Simulation summary

trigonal Ge3Sn (P3m1) by PBE -> average volume per atom 27.0 Å³/atom
rhombohedral CHfNZr (R3m) by PBEsol -> average volume per atom 12.1 Å³/atom
Sr3Ca5 (I4/mmm) by LDA -> average volume per atom 40.8 Å³/atom
alpha-BrHfN by r2SCAN+rVV10 -> average volume per atom 21.0 Å³/atom; vs expt.: volume = 21.12 Å³/atom (diffraction)
tetragonal IrO2 (P42/mnm) by PBE -> average volume per atom 10.8 Å³/atom; vs expt.: volume = 10.68 Å³/atom (diffraction)
monoclinic SSeSn (Pm) by LDA -> average volume per atom 23.1 Å³/atom
OsO2 (P42/mnm) by r2SCAN -> average volume per atom 10.7 Å³/atom; vs expt.: volume = 10.75 Å³/atom (diffraction)
Ge4Sn (Imm2) by PET-MAD-S 1.6 (machine-learned potential) -> average volume per atom 25.4 Å³/atom
cubic CsNaSe (F-43m) by r2SCAN -> average volume per atom 40.6 Å³/atom; vs expt.: CsNaSe (P4/nmm): volume = 33.56 Å³/atom (diffraction)
monoclinic NaO2Sb (C2/c) by LDA -> average volume per atom 14.4 Å³/atom
tetragonal Al4CoNi (I422) by MACE-MPA-0 (machine-learned potential) -> average volume per atom 13.9 Å³/atom
hexagonal Ni2SSe (P-6m2) by PBE -> average volume per atom 14.5 Å³/atom